rhombohedral Nb₂Ti₃N₅ in R3̄m
functional: PBEsol
density of states within about 0.2 eV of the Fermi energy: 0.414 states/eV per atom
isotropic shear modulus μ (Hill approximation): 173.9 GPa
Young's modulus (Voigt–Reuss–Hill average): 440.1 GPa
elastic constant C11: 529.3 GPa
elastic constant C12: 176.3 GPa
elastic constant C13: 228.8 GPa

alpha-quartz silicon dioxide
functional: r2SCAN
calculated lowest direct bandgap: 6.877 eV
measured: SiO2 (P42/mnm): optical gap = 8.75 eV (single crystal, 290 K, optical absorption threshold)